compound & symmetry & functional & volume [Å^3/atom] & measured \\
\hline
Ni$_3$B & #62 & r²SCAN+rVV10 & 9.1 & volume = 9.48 Å³/atom (293 K, diffraction) \\